In the lab, NaCl (Fm-3m) shows a surface energy of 0.3 J/m² (in air, splitting).
Q: What does WC give for a (110) slab of NaCl (10.1 Å thick) (remark: doubtful: it includes the strain energy of another functional's geometry)?
A: The surface energy is 0.3 J/m2.

Q: What does DFT-PBE give for SiGe2S6 [C2, no. 5] (remark: doubtful: it includes the strain energy of another functional's geometry)?
A: The energy of mixing from SiS2 and GeS2 in the P3221 structure is -2.620 meV/atom.

Task: estimate the MACE-MPA-0 (machine-learned potential) result for ordered GaSb0.25As0.75 [P-43m, no. 215].
Answer: shear modulus (Hill average) 27.67 GPa, Young's modulus (Hill average) 70.84 GPa, energy of mixing from GaSb and GaAs in the F-43m structure 21.41 meV/atom, Poisson's ratio (Hill average) 0.280, Vickers hardness (empirical estimate) 4.178 GPa and longitudinal speed of sound in a polycrystal 4.190 km/s

Q: What does PW91 give for a (001) slab of C11b NbSi2 (8.2 Å thick)?
A: The surface energy is 1.6 J/m2.

Task: estimate the DFT-r2SCAN result for ordered Ge0.5Si0.5O2 [F222, no. 22] (remark: doubtful).
Answer: hole mass (harmonic mean over directions) 2.422 m_e

Task: estimate the DFT-PBE result for a (11-20) slab of TaInS2 [P-6m2, no. 187] (9.8 Å thick) (remark: doubtful: it includes the strain energy of another functional's geometry).
Answer: surface energy 1.1 J/m2

Q: What does PW91 give for a substitutional lithium impurity at the zinc site in ordered Mg0.75Zn0.25O [Pm-3m, no. 221] (1 in every 4 substituted)?
A: The theoretical widest gap near the Fermi level is 3.451 eV and the theoretical gap between filled and empty levels is 0.000 eV.

Task: estimate the DFT-r2SCAN result for Sr3CdIrO6 [R-3c, no. 167] (remark: doubtful).
Answer: density of states within about 0.4 eV of the Fermi level 0.294 states/eV per atom and spin polarisation near the Fermi level -71.12 %

Task: estimate the DFT-PBE result for a (100) slab of ordered Hf0.5Ti0.5O2 [P21, no. 4] (9.7 Å thick).
Answer: electron affinity 4.9 eV

As measured, Ni2MnGa (Fm-3m) has a formation enthalpy of -119 kJ/mol (give or take 0.04, by high-temperature direct reaction calorimetry).
Task: estimate the PET-OMat-S (machine-learned potential) result for Ni2MnGa [I4/mmm, no. 139].
Answer: formation energy -0.3 eV/atom

Task: estimate the DFT-PBE result for a substitutional oxygen impurity at the nitrogen site (next to 4 Hf and 2 Zr) in ordered Hf0.5Zr0.5N [Pmma, no. 51] (1 in every 16 substituted).
Answer: density of states within about 0.4 eV of the Fermi level 0.250 states/eV per atom

Q: What does PBE+D3(BJ) give for a neutral Pt interstitial in 1T-PtSe2 [P-3m1] (under -2% of biaxial strain in the (0001) plane, 27-atom cell)?
A: The density of states within about 0.4 eV of the Fermi level is 0.358 states/eV per atom.

Task: estimate the DFT-r2SCAN result for a (110) slab of NbW4 [I4/mmm, no. 139] (4.5 Å thick).
Answer: density of states within about 0.2 eV of the Fermi level 1.058 states/eV per atom

Task: estimate the PBE+D3(BJ) result for P substituting for S (next to 3 Mo) in MoVS4 [P-6m2] (1 in 16).
Answer: substitution energy 1.8 eV

Task: estimate the WC result for PdNiSi2 [Pmn21, no. 31] (remark: doubtful: it includes the strain energy of another functional's geometry).
Answer: formation energy -0.5 eV/atom

Q: What does DFT-PBEsol give for CoNiPt2 [I4/mmm, no. 139]?
A: The net magnetic moment is 0.8 μB/atom.